Computed values

Q: What does DFT (PBE) give for AlB2Fe2 MAB phase?
A: The volume is 9.2 Å³/atom.
In the lab, it shows a volume of 9.28 Å³/atom (diffraction).

Q: What does r2SCAN meta-GGA give for HgSO4 (mercuric sulfate) (Pmn2_1)?
A: The volume is 12.8 Å³/atom.
Experimentally, it has a volume of 12.59 Å³/atom (diffraction).

Task: estimate the r2SCAN meta-GGA result for FeGe2Mn2Ru (P-4m2).
Answer: volume 14.9 Å³/atom

Q: What does r2SCAN+rVV10 give for HgPt(CN)2 (Pmn21)?
A: The volume is 16.1 Å³/atom.

Task: estimate the r2SCAN meta-GGA result for BaLaSn2Zn2 (P-3m1).
Answer: volume 29.0 Å³/atom

Task: estimate the HSE06 hybrid DFT result for alpha-lithium aluminate.
Answer: volume 8.0 Å³/atom
Experimentally, LiAlO2 (P41212) has a volume of 10.43 Å³/atom (345 K, diffraction).

Task: estimate the r2SCAN+rVV10 result for ClK2LuTe2 (P6_3/mmc).
Answer: volume 32.9 Å³/atom

Q: What does r2SCAN meta-GGA give for Cs2HfF6 (P-3m1)?
A: The volume is 19.5 Å³/atom.
In the lab, it shows a volume of 19.65 Å³/atom (diffraction).

Q: What does r2SCAN+U give for hollandite TiO2 (I4/m)?
A: The volume is 12.9 Å³/atom.
In the lab, TiO2 (P42/mnm) shows a volume of 10.39 Å³/atom (diffraction).

Task: estimate the r2SCAN+U+rVV10 result for AgPdMoCl6 (P21212).
Answer: volume 22.4 Å³/atom

Q: What does r2SCAN+rVV10 give for C2F2O4Pb2 (C2/m)?
A: The volume is 14.4 Å³/atom.

Q: What does r2SCAN+rVV10 give for Cs2GeHgO4 (C2)?
A: The volume is 19.3 Å³/atom.

Task: estimate the r2SCAN meta-GGA result for CaB2O4 (P21/c).
Answer: volume 9.2 Å³/atom
As measured, CaB2O4 (Pccn) has a volume of 10.35 Å³/atom (diffraction).

Task: estimate the r2SCAN meta-GGA result for BiVO4 (P21/m).
Answer: volume 15.1 Å³/atom
Experiment gives BiVO4 (Pbcn) a volume of 13.46 Å³/atom (diffraction).

Task: estimate the r2SCAN meta-GGA result for CRu3V (Pm-3m).
Answer: volume 12.6 Å³/atom

Q: What does HSE06 hybrid DFT give for AlCdInTe4 (I-4)?
A: The volume is 34.5 Å³/atom.

Q: What does r2SCAN+rVV10 give for Li3InBr6 (C2/m)?
A: The volume is 24.9 Å³/atom.

Q: What does r2SCAN meta-GGA give for BEuNaO3 (P6_3/m)?
A: The volume is 12.4 Å³/atom.

Task: estimate the r2SCAN+U result for F7KMnZr (Cmcm).
Answer: volume 14.8 Å³/atom

Q: What does r2SCAN+rVV10 give for KAlMo2O8 (P-3m1)?
A: The volume is 15.2 Å³/atom.

Q: What does r2SCAN meta-GGA give for CsAl(SO4)2 (P-3)?
A: The volume is 14.6 Å³/atom.

Q: What does r2SCAN meta-GGA give for LiInO2 (lithium indium oxide) (R-3m)?
A: The volume is 10.9 Å³/atom.

Q: What does HSE06 hybrid DFT give for CdO6PtSn2 (Cmmm)?
A: The volume is 12.5 Å³/atom.

Q: What does r2SCAN meta-GGA give for Ti2Fe3Al (P63/mmc)?
A: The volume is 13.5 Å³/atom.

Task: estimate the DFT (PBE) result for AlNbO4 (aluminum niobate) (F-43m).
Answer: volume 24.1 Å³/atom

Q: What does r2SCAN+rVV10 give for PoSSe (R3m)?
A: The volume is 28.2 Å³/atom.

Task: estimate the r2SCAN+rVV10 result for Heusler MnPbRh2.
Answer: volume 15.9 Å³/atom
Experimentally, MnPbRh2 (Fm-3m) has a volume of 15.87 Å³/atom (diffraction).

Q: What does DFT (PBE) give for Nb4Ru3 (R-3)?
A: The volume is 16.2 Å³/atom.

Q: What does r2SCAN meta-GGA give for U5Si3C (P63/mcm)?
A: The volume is 20.3 Å³/atom.

Q: What does DFT (PBE) give for Fe10Si7Ti3 (I4/mmm)?
A: The volume is 11.1 Å³/atom.

Q: What does r2SCAN meta-GGA give for GaPd2Sn (P2_1/m)?
A: The volume is 17.7 Å³/atom.

Task: estimate the r2SCAN+U result for Ni3Cr2O8 (R-3m).
Answer: volume 10.5 Å³/atom